Computed values

crystal	symmetry	case	measured	theory	remark	result
SnGeSi2O8	P3	+0.8% biaxial strain in the (0001) plane	-	DFT (PBE)	-	hole effective mass (harmonic mean over directions) 2.635 m_e; strain energy per atom 0.196 meV atom⁻¹; average in-plane stress (tensile positive) 0.473 GPa
Bi2ScFeO6	R3	+2% biaxial strain in the (11-20) plane	-	DFT (PBEsol)	-	magnetization M 0.5 Bohr magnetons per atom
MnCu3	Cmmm	-	-	DFT (PBE)	not the ground state; doubtful: it includes the strain energy of another functional's geometry	formation energy 0.2 eV atom⁻¹
rock-salt LaSe	Fm-3m	-	-	DFT (PBEsol)	-	density of states within about 0.2 eV of the Fermi energy 0.596 states/eV per atom; Fermi-surface average of v_F 6.856 10⁵ m/s; shear modulus (VRH average) 34.52 GPa; Young's modulus (Voigt–Reuss–Hill average) 90.24 GPa; c11 195.6 GPa; c12 19.12 GPa
Ta2O5	Cmmm	started as Cmmm	Ta2O5 (Pmmm): volume 12.73 Å³/atom (diffraction)	CHGNet 0.3.0+D3(BJ) (machine-learned potential)	-	V/N 14 Å3/atom
Ag2S	Cmcm	-1.5% biaxial strain in the (001) plane, other dimensions held	unstrained Ag2S (P21/c): band gap 1.1 eV (approximate)	HSE06 hybrid DFT	-	calculated min. direct gap 2.164 eV
GeSi2O6	C222	-	-	HSE06@PBE	-	calculated VBM–CBM gap 6.4 eV
Na3PaF8	I4/mmm	+2.4% uniaxial strain along [001]	-	r2SCANh	-	calculated VBM–CBM gap 6.0 eV